First-principles data

* half-Heusler VNiSb, at 2.5 gigapascals: DFT-HSE06 magnetic moment 0.7 μ_B/atom
* cubic FeIr7 (Fm-3m, #225), at 15 gigapascals: DFT (LDA) (remark: not the ground state) magnetic moment 0.0 μ_B/atom
* NaO3 (P21), at 20 GPa: DFT-HSE06 calculated Eg 0.0 eV
* monoclinic Li5BiF8 (C2/m, #12): WC calculated smallest direct gap 4.934 eV
* monoclinic PdPtAuCu2 (Cm, #8), at 2.5 gigapascals: DFT-r2SCAN calculated Eg 0.0 eV
* orthorhombic CsRbNa2Zr2O6 (Amm2, #38): DFT-PBEsol enthalpy of formation -2.5 eV/atom
* cubic HfTiNi4 (F-43m, #216): WC electronic DOS in a window of about ±0.4 eV centered on the Fermi energy 1.150 states/eV per atom
* hexagonal HfMoP (P-62m, #189), in the HfTiP lattice: revTPSS electronic DOS in a window of about ±0.2 eV centered on the Fermi energy 0.438 states/eV per atom
* Zr4Pt2CN (P-3m1): DFT-HSE06 (remark: without LO-TO splitting) highest Γ-point phonon frequency 512 cm-1
* cubic Ag3Ga (Pm-3m, #221): DFT-HSE06 (remark: doubtful: it includes the strain energy of another functional's geometry) enthalpy of formation 0.0 eV/atom
* monoclinic CoAsO4 (C2/m, #12), (100)-plane biaxial strain: +1.2%: r²SCAN+D3(BJ) energy relative to the unstrained structure 4.897 meV per atom, mean in-plane stress σ∥ (positive = tensile) 6.250 GPa
* Cu2GeS3 (Imm2), -2.25% uniaxial strain along [010], other dimensions held: DFT-PBEsol (remark: without LO-TO splitting) highest Γ-point phonon frequency 403 cm-1
* Sr4PbTe3Se2 (Cm): r²SCAN+rVV10 reciprocal of the direction-averaged inverse hole effective mass 0.291 m₀
* PtF3 (R-3c): DFT-HSE06 (remark: doubtful: it relaxed to a cell whose proportions differ from the given one's by over 8%) atomic volume 15 Å³/atom
* Si5Ge3Sn2 (R3m): DFT-HSE06 atomic volume 24 Å³/atom
* YSc2AlInN5 (Cm): DFT-r2SCAN ρ_calc 5.521 g/cm3, average nearest-neighbor distance 2.167 Å, cell parameter a 10.64 Å, length of lattice vector b 3.219 Å, lattice parameter c 7.864 Å, interaxial angle β in the conventional cell 119.3 degrees
* cubic Ca2AuAs (Fm-3m, #225): DFT (LDA) atomic volume 22 Å³/atom
* monoclinic Mg3HgRhNi (C2, #5): HISS electronic DOS in a window of about ±0.4 eV centered on the Fermi energy 0.281 states/eV per atom, Mg4RhNi–Hg4RhNi mixing energy (I422 endmembers as reference) -56.84 meV per atom
* cubic MgZrRhIn (F-43m, #216): DFT-PBEsol electronic DOS in a window of about ±0.2 eV centered on the Fermi energy 0.527 states/eV per atom, Fermi velocity averaged over the Fermi surface 3.659 10⁵ m/s, GH 29.97 GPa, Hill-averaged Young's modulus 82.85 GPa, C11 135.5 GPa, C12 108.2 GPa
* tetragonal HfIr2Ga (I4/mmm, #139), (001)-plane biaxial strain: -1.6%: DFT-r2SCAN strain along the (001) plane normal 1.703 %
* tetragonal NaRbK2OI2 (I4mm, #107): PBEsol0 calculated smallest direct gap 3.135 eV
* TaW3Rh2 (Cmmm): DFT-r2SCAN enthalpy of formation -0.1 eV/atom
* tetragonal Zn4Bi2IBr (I-4, #82): PET-OMAD-S (machine-learned potential) lowest optical phonon frequency at Γ (imaginary shown as negative) 18.32 cm-1
* GaBP2 (P-4m2), -1% uniaxial strain along [001]: DFT-r2SCAN lowest optical phonon frequency at Γ (imaginary shown as negative) 183.6 cm-1, direction-averaged lattice contribution to the thermal conductivity at 300 K 83.20 W m-1 K-1, lattice thermal conductivity perpendicular to the c axis at 300 K 91.56 W m-1 K-1, κL,c(300 K) 66.49 W m-1 K-1, directionally averaged lattice thermal conductivity at 300 K without isotope scattering 90.66 W m-1 K-1
* TaNiSi (F-43m), at 5 GPa: DFT-PBEsol electrical resistivity at 300 K 59 μΩ cm
* Cs2CN2 (C2/m): DFT-r2SCAN (remark: without LO-TO splitting) highest Γ-point phonon frequency 2009 cm-1
* KYS2 (R-3m): DFT-r2SCAN atomic volume 26 Å³/atom [expt.: volume = 25.54 Å³/atom (293 K, diffraction)]
* LiCu2Sb2 (I4/mmm): DFT-PBEsol atomic volume 20 Å³/atom
* monoclinic Al4N3P (Pm, #6), (001) in-plane biaxial strain of +3%, no out-of-plane cell relaxation: DFT-HSE06 calculated smallest direct gap 1.390 eV, energy relative to the unstrained structure 24.93 meV per atom, mean in-plane stress σ∥ (positive = tensile) 10.10 GPa
* MgCuPtZn3 (Amm2): WC electronic DOS in a window of about ±0.4 eV centered on the Fermi energy 0.353 states/eV per atom
* rhombohedral CS14 (R-3m, #166), at 4.5 gigapascals: rVV10 (remark: without LO-TO splitting) highest Γ-point phonon frequency 1486 cm-1
* TeAsI (P3m1): DFT (LDA) C13 14.97 GPa, C33 32.76 GPa, C44 13.79 GPa, Poisson's ratio (Voigt–Reuss–Hill average) 0.245